Calculated properties

We ran Stillinger-Weber (force field) on wurtzite mercury selenide and found that its shear modulus (VRH average) is 18.83 GPa, its E_VRH is 50.37 GPa, its elastic stiffness c11 is 78.13 GPa, its elastic stiffness c12 is 40.25 GPa, its elastic stiffness c13 is 36.43 GPa and its elastic stiffness c33 is 81.95 GPa. Measurements on HgSe (F-43m) find a shear modulus of 14.8 GPa (isotropic average of measured elastic constants). When SnSi5 (P3m1) is calculated with DFT (PBEsol), the shear modulus (VRH average) is 46.13 GPa, the E_VRH is 115.8 GPa, the elastic stiffness c11 is 141.6 GPa, the elastic stiffness c12 is 50.97 GPa, the elastic stiffness c13 is 40.14 GPa and the elastic stiffness c33 is 165.8 GPa. We ran MACE-MPA-0 (machine-learned potential) on Ti7NiSi8 (Cm) and found that its shear modulus (VRH average) is 64.12 GPa and its E_VRH is 166.7 GPa. When HfZrN2 (P-3m1) is calculated with SevenNet-0 (machine-learned potential), the shear modulus (VRH average) is 106.3 GPa, the E_VRH is 280.6 GPa, the elastic stiffness c11 is 387.7 GPa, the elastic stiffness c12 is 193.0 GPa, the elastic stiffness c13 is 174.8 GPa and the elastic stiffness c33 is 484.2 GPa. We ran PET-OMat-S (machine-learned potential) on Mg6Zn2BN (P4/mmm) and found that its shear modulus (VRH average) is 33.46 GPa, its E_VRH is 84.12 GPa, its elastic stiffness c11 is 110.6 GPa, its elastic stiffness c12 is 27.18 GPa, its elastic stiffness c13 is 32.15 GPa and its elastic stiffness c33 is 115.6 GPa. When Bi2OSe2 (P4/nmm) is calculated with PBE+D3(BJ), the shear modulus (VRH average) is 24.46 GPa, the E_VRH is 65.03 GPa, the elastic stiffness c11 is 121.5 GPa, the elastic stiffness c12 is 66.97 GPa and the elastic stiffness c13 is 38.75 GPa. When InSbSe2Te (R3m) is calculated with PET-OMAD-S+D3(BJ) (machine-learned potential), the shear modulus (VRH average) is 21.32 GPa, the E_VRH is 56.44 GPa, the elastic stiffness c11 is 85.64 GPa, the elastic stiffness c12 is 40.90 GPa, the elastic stiffness c13 is 38.61 GPa and the elastic stiffness c33 is 74.17 GPa. We ran PET-OMat-S (machine-learned potential) on Sn6SbAs3 (R-3m) and found that its shear modulus (VRH average) is 5.35 GPa, its E_VRH is 15.26 GPa, its elastic stiffness c11 is 44.59 GPa, its elastic stiffness c12 is 34.93 GPa, its elastic stiffness c13 is 25.81 GPa and its elastic stiffness c33 is 44.93 GPa. When Ta3W4Ag (Pm) is calculated with EAM (force field), the shear modulus (VRH average) is 95.67 GPa, the E_VRH is 251.9 GPa, the Poisson's ratio (Voigt–Reuss–Hill average) is 0.317, the longitudinal wave speed c_L in a polycrystal is 4.587 km/s, the S-wave velocity of the polycrystalline material is 2.376 km/s and the elastic-constant Debye temperature T_D is 308.1 K. We ran PET-OMAD-S (machine-learned potential) on In2PAs (F-43m) and found that its shear modulus (VRH average) is 28.20 GPa, its E_VRH is 72.93 GPa, its max. Γ phonon freq. (computed cell) is 312.3 1/cm, its energy per atom referenced to the R3m atomic arrangement is 0.004 meV/atom, its Poisson's ratio (Voigt–Reuss–Hill average) is 0.293 and its hardness (Vickers, empirical estimate) is 4.258 GPa. We ran PET-OMat-S (machine-learned potential) on rock salt indium nitride and found that its shear modulus (VRH average) is 90.39 GPa, its E_VRH is 225.9 GPa, its elastic stiffness c11 is 232.5 GPa, its elastic stiffness c12 is 109.2 GPa, its elastic stiffness c44 is 116.9 GPa and its Poisson's ratio (Voigt–Reuss–Hill average) is 0.249. When Ga2AlSb3 (Imm2) is calculated with DFT (PBE), the shear modulus (VRH average) is 29.06 GPa and the E_VRH is 72.09 GPa. We ran DFT (r2SCAN) on ZnHgSeTe (P3m1) (on the lattice of CdHgSeTe) (remark: doubtful) and found that its shear modulus (VRH average) is 13.22 GPa, its E_VRH is 34.29 GPa, its elastic stiffness c11 is 41.41 GPa, its elastic stiffness c12 is 23.51 GPa, its elastic stiffness c13 is 14.44 GPa and its elastic stiffness c33 is 68.21 GPa. When Pd3AgCu2Sn2 (Pm) is calculated with MACE-MPA-0 (machine-learned potential), the shear modulus (VRH average) is 28.63 GPa, the E_VRH is 78.70 GPa, the Poisson's ratio (Voigt–Reuss–Hill average) is 0.374, the longitudinal wave speed c_L in a polycrystal is 3.761 km/s, the S-wave velocity of the polycrystalline material is 1.685 km/s and the elastic-constant Debye temperature T_D is 223.2 K. We ran MACE-MPA-0 (machine-learned potential) on SmNiFeGa2 (I-4m2) (remark: not the ground state) and found that its shear modulus (VRH average) is 23.75 GPa, its E_VRH is 64.33 GPa, its elastic stiffness c11 is 110.5 GPa, its elastic stiffness c12 is 42.02 GPa, its elastic stiffness c13 is 65.88 GPa and its elastic stiffness c33 is 94.55 GPa. When KLaTi2O6 (Fm-3m) is calculated with DFT (PBE), the shear modulus (VRH average) is 104.3 GPa, the E_VRH is 261.4 GPa, the elastic stiffness c12 is 104.9 GPa, the elastic stiffness c44 is 102.4 GPa and the S-wave velocity of the polycrystalline material is 4.544 km/s. We ran SevenNet-0 (machine-learned potential) on MnBiS2Cl (C2/m) and found that its shear modulus (VRH average) is 16.36 GPa, its E_VRH is 42.44 GPa, its Poisson's ratio (Voigt–Reuss–Hill average) is 0.297, its longitudinal wave speed c_L in a polycrystal is 3.274 km/s, its S-wave velocity of the polycrystalline material is 1.760 km/s and its elastic-constant Debye temperature T_D is 206.2 K. When Pb2ScVO6 (Amm2) is calculated with SevenNet-l3i5+D3(BJ) (machine-learned potential), the shear modulus (VRH average) is 27.88 GPa, the E_VRH is 75.37 GPa, the Poisson's ratio (Voigt–Reuss–Hill average) is 0.352, the longitudinal wave speed c_L in a polycrystal is 4.058 km/s, the S-wave velocity of the polycrystalline material is 1.940 km/s and the elastic-constant Debye temperature T_D is 272.2 K. We ran SevenNet-l3i5 (machine-learned potential) on Hf2Zr3CN4 (R-3m) and found that its shear modulus (VRH average) is 129.6 GPa, its E_VRH is 331.8 GPa, its elastic stiffness c11 is 419.1 GPa, its elastic stiffness c12 is 163.1 GPa, its elastic stiffness c13 is 178.1 GPa and its elastic stiffness c33 is 388.6 GPa. When cubic potassium manganese fluoride is calculated with PET-OMat-S (machine-learned potential), the shear modulus (VRH average) is 28.25 GPa, the E_VRH is 73.35 GPa, the Poisson's ratio (Voigt–Reuss–Hill average) is 0.298, the longitudinal wave speed c_L in a polycrystal is 5.507 km/s, the S-wave velocity of the polycrystalline material is 2.954 km/s and the elastic-constant Debye temperature T_D is 394.0 K. As measured, it has a shear modulus of 30.96 GPa (cubic perovskite, 298 K, Hill average of single-crystal elastic constants, ultrasonic pulse), a Poisson's ratio of 0.294 (cubic perovskite, 298 K, Hill average of single-crystal elastic constants, ultrasonic pulse), a longitudinal speed of sound of 5.62 km/s (perovskite structure, polycrystal), a transverse speed of sound of 3.014 km/s (cubic perovskite, 298 K, Hill average of single-crystal elastic constants, ultrasonic pulse) and a Debye temperature of 408.7 K (perovskite, single crystal, 298 K, from elastic constants, from Hill average velocities, ultrasonic pulse). We ran DFT (PBEsol) on Ga2AlSbAs2 (P3m1) and found that its shear modulus (VRH average) is 35.29 GPa, its E_VRH is 89.12 GPa, its elastic stiffness c11 is 114.6 GPa, its elastic stiffness c12 is 41.49 GPa, its elastic stiffness c13 is 31.26 GPa and its elastic stiffness c33 is 126.6 GPa. When zinc blende cadmium telluride (F-43m) is calculated with optB86b-vdW, the shear modulus (VRH average) is 12.49 GPa, the E_VRH is 33.82 GPa, the elastic stiffness c11 is 48.54 GPa, the elastic stiffness c12 is 33.68 GPa and the elastic stiffness c44 is 17.68 GPa. Experiment gives it a shear modulus of 14.2 GPa, a Young's modulus of 38.1 GPa (literature aggregate value), a C11 of 53.3 GPa (cubic, single crystal, 300 K, ultrasonic or resonance frequency), a C12 of 36.5 GPa (zinc blende) and a C44 of 19.6 GPa (zincblende, 77 K). When hexagonal sodium antimonide (P63/mmc) is calculated with DFT (PBEsol), the shear modulus (VRH average) is 12.71 GPa, the E_VRH is 31.60 GPa, the elastic stiffness c11 is 43.27 GPa, the elastic stiffness c12 is 15.55 GPa and the elastic stiffness c13 is 4.69 GPa. We ran DFT (r2SCAN) on cassiterite (tin dioxide) (started as Imma) and found that its shear modulus (VRH average) is 98.23 GPa, its E_VRH is 254.5 GPa, its elastic stiffness c11 is 254.1 GPa, its elastic stiffness c12 is 174.6 GPa, its elastic stiffness c13 is 151.9 GPa and its elastic stiffness c33 is 437.6 GPa. When it is measured, the shear modulus is 101.8 GPa (single crystal, average of measured elastic constants), the Young's modulus is 263 GPa (298 K), the C11 is 261.7 GPa (single crystal), the C12 is 177 GPa (single crystal, ultrasonic pulse superposition), the C13 is 155.5 GPa (single crystal) and the C33 is 449.6 GPa (cassiterite (rutile structure), 298 K). We ran PET-MAD-S 1.6 (machine-learned potential) on Lu6ZnInC2 (P4/mmm) and found that its shear modulus (VRH average) is 69.04 GPa, its E_VRH is 166.5 GPa, its elastic stiffness c11 is 196.1 GPa, its elastic stiffness c12 is 44.04 GPa, its elastic stiffness c13 is 42.12 GPa and its elastic stiffness c33 is 199.0 GPa. We ran PET-OMat-S (machine-learned potential) on beta-lithium antimonide (on the lattice of Li3Bi) and found that its shear modulus (VRH average) is 18.34 GPa, its E_VRH is 43.49 GPa, its elastic stiffness c11 is 31.53 GPa, its elastic stiffness c12 is 18.82 GPa and its elastic stiffness c44 is 35.97 GPa. When wurtzite indium phosphide is calculated with DFT-LDA, the shear modulus (VRH average) is 33.94 GPa, the E_VRH is 87.98 GPa, the elastic stiffness c11 is 120.9 GPa, the elastic stiffness c12 is 52.81 GPa and the elastic stiffness c13 is 39.67 GPa. In experiments on InP (F-43m), the shear modulus is 33 GPa. In experiments on InP (zincblende, F-43m), the Young's modulus is 92 GPa (single crystal, 300 K, any direction within (111) plane, derived from measured elastic constants, ultrasound velocity). We ran GFN1-xTB (tight binding) on open-framework silicon (Si24) and found that its shear modulus (VRH average) is 33.36 GPa, its E_VRH is 86.64 GPa, its energy relative to the lonsdaleite phase is 108.7 meV/atom, its Poisson's ratio (Voigt–Reuss–Hill average) is 0.299 and its hardness (Vickers, empirical estimate) is 5.037 GPa. Measurements on Si (Fd-3m) find a shear modulus of 66.2 GPa and a Young's modulus of 160 GPa (roughly). Measurements on Si (cubic, Fd-3m) find a Poisson's ratio of 0.28. Measurements on Si (diamond, Fd-3m) find a Knoop hardness of 1150 kgf/mm² (300 K). When Cd4SSe2Te (P3m1) is calculated with Stillinger-Weber (force field), the shear modulus (VRH average) is 28.40 GPa, the E_VRH is 71.83 GPa, the elastic stiffness c11 is 87.91 GPa, the elastic stiffness c12 is 32.33 GPa, the elastic stiffness c13 is 30.00 GPa and the elastic stiffness c33 is 97.87 GPa. When rock-salt SiC (Fm-3m) is calculated with GFN1-xTB (tight binding), the shear modulus (VRH average) is 203.2 GPa, the E_VRH is 475.1 GPa and the relative energy E_rel (reference: P63mc structure) is 821.0 meV/atom. As measured, SiC (phase not stated) has a Young's modulus of 420 GPa (fibre). As measured, SiC (α, P63mc) has a shear modulus of 177 GPa (ceramic, sintered). We ran PET-OMAD-S (machine-learned potential) on HgMgS2 (P4/mmm) and found that its shear modulus (VRH average) is 33.65 GPa, its E_VRH is 88.07 GPa, its elastic stiffness c11 is 124.9 GPa, its elastic stiffness c12 is 52.89 GPa, its elastic stiffness c13 is 52.47 GPa and its elastic stiffness c33 is 125.3 GPa. We ran PET-OMAD-S (machine-learned potential) on FeSi-type ruthenium monosilicide (P213) and found that its shear modulus (VRH average) is 90.73 GPa, its E_VRH is 237.0 GPa, its elastic stiffness c11 is 284.9 GPa, its elastic stiffness c12 is 162.7 GPa, its elastic stiffness c44 is 118.3 GPa and its Poisson's ratio (Voigt–Reuss–Hill average) is 0.306.